Calculated properties

Au6Cu5 in Immm by r2SCAN meta-GGA -> cell length b 6.940 Å, crystal density 14.75 g/cm^3, average distance from each atom to its closest neighbor 2.645 Å
Pt2S2SeTe in P21/m by r2SCAN+D3(BJ) -> cell length b 3.709 Å, c-axis length 12.83 Å, crystal density 8.620 g/cm^3, average distance from each atom to its closest neighbor 2.456 Å, lattice angle β of the conventional cell 91.06 °, shortest Te nearest-neighbour distance 2.622 Å
InNbO4 in C2/c by r2SCAN meta-GGA (remark: doubtful: two programs disagree under PBEsol) -> cell length b 10.96 Å
C20H16Cl4Cu4N4 in P-1 by r2SCAN+D3(BJ) -> cell length b 9.293 Å, c-axis length 9.402 Å, crystal density 2.201 g/cm^3, average distance from each atom to its closest neighbor 1.296 Å; vs experiment: a = 7.425, b = 9.423, c = 9.496 Å (293 K, X-ray diffraction, on the paper's own axes)
C18H8N4O2 in P21/c by r2SCAN+D3(BJ) -> cell length b 9.004 Å, c-axis length 18.42 Å, crystal density 1.679 g/cm^3, average distance from each atom to its closest neighbor 1.191 Å, lattice angle β of the conventional cell 98.64 °, shortest H nearest-neighbour distance 1.081 Å; vs experiment: b = 9.071 Å (single crystal, 296 K, single-crystal X-ray diffraction, on the paper's own axes)
C2H9N4O4As in Cc by r2SCAN+D3(BJ) (remark: doubtful: two programs disagree under rVV10) -> cell length b 6.699 Å
PbMgF4 in Cmcm by r2SCAN meta-GGA (remark: doubtful) -> cell length b 14.33 Å
C28H15N5 in P-1 by rVV10 -> cell length b 8.263 Å, c-axis length 18.10 Å, crystal density 1.428 g/cm^3, average distance from each atom to its closest neighbor 1.172 Å, shortest N nearest-neighbour distance 1.019 Å, distance from N to its farthest first-shell neighbor 1.170 Å
KSiO2H in Cmcm by r2SCAN meta-GGA (remark: doubtful) -> cell length b 9.445 Å
Pb4Sn3S6Se in Cm, +2% uniaxial strain along [010] by HSE06 hybrid DFT -> cell length b 4.271 Å, crystal density 6.498 g/cm^3, average distance from each atom to its closest neighbor 2.793 Å
C34H42N6NiS4 in P-1, at 2 GPa by r2SCAN+D3(BJ) (remark: doubtful: two programs disagree under rVV10) -> cell length b 8.087 Å, c-axis length 15.83 Å
C6H5NO2 in P-1 by HSE06+D3 (remark: doubtful: two programs disagree under rVV10) -> cell length b 7.143 Å, c-axis length 7.517 Å
C28H22O2S4 in P21/c, at 2 GPa by r2SCAN+D3(BJ) (remark: doubtful: two programs disagree under rVV10) -> cell length b 5.198 Å, c-axis length 20.18 Å; vs experiment: C28H22O2S4 (P21/c): a = 10.771, b = 5.514, c = 20.877 Å (single crystal, 293 K, single-crystal X-ray diffraction, on the paper's own axes)
Ca2Zn4AlSn3 in C222 by DFT (PBEsol) -> cell length b 11.44 Å, crystal density 5.573 g/cm^3, average distance from each atom to its closest neighbor 2.688 Å
C22H14 in P-1, at 2 GPa by HSE06+D3 -> cell length b 7.309 Å, c-axis length 14.01 Å, crystal density 1.542 g/cm^3, average distance from each atom to its closest neighbor 1.149 Å, shortest C nearest-neighbour distance 1.080 Å, distance from C to its farthest first-shell neighbor 1.443 Å; vs experiment: C22H14 (P-1): a = 6.239, b = 7.636, c = 14.33 Å (single crystal, 90 K, single-crystal XRD, on the paper's own axes)
CBr2OS in P21/c by rVV10 (remark: doubtful) -> cell length b 10.65 Å
Ca2RhZnO6 in C2/m, at 10 GPa by r2SCAN meta-GGA (remark: doubtful: two programs disagree under PBEsol) -> cell length b 5.318 Å
CuCl2, atomically thin sheet by DFT (PBEsol) (remark: doubtful) -> cell length b 6.885 Å
C18H10Te4 in P-1 by r2SCAN+D3(BJ) -> cell length b 7.383 Å, c-axis length 8.799 Å, crystal density 2.944 g/cm^3, average distance from each atom to its closest neighbor 1.286 Å, shortest H nearest-neighbour distance 1.081 Å, distance from H to its farthest first-shell neighbor 1.089 Å
Si2CSn in Pmm2, at 4.5 GPa by r2SCAN meta-GGA -> cell length b 4.456 Å, c-axis length 7.059 Å, crystal density 4.830 g/cm^3, average distance from each atom to its closest neighbor 2.179 Å, distance from C to its farthest first-shell neighbor 2.229 Å, change in cell volume -7.891 %
Au3Ag2Zn in Cmmm, -1.5% uniaxial strain along [100] by r2SCAN meta-GGA (remark: doubtful) -> cell length b 12.47 Å, c-axis length 7.979 Å
SrCdF4 in Cmcm by r2SCAN meta-GGA (remark: doubtful) -> cell length b 17.02 Å, c-axis length 5.821 Å
N in C2221 by HSE06+D3 -> cell length b 6.232 Å, crystal density 1.098 g/cm^3, average distance from each atom to its closest neighbor 1.102 Å, shortest N nearest-neighbour distance 1.102 Å, distance from N to its farthest first-shell neighbor 1.102 Å; vs experiment: N2 (cubic, Pa-3): density 1.03 g/cm³ (20 K)
C3H5N3O8 in Cmc21 by rVV10 (remark: doubtful) -> cell length b 9.449 Å, c-axis length 5.735 Å; vs experiment: a = 14.046, b = 9.607, c = 5.903 Å (293 K, diffraction, on the paper's own axes)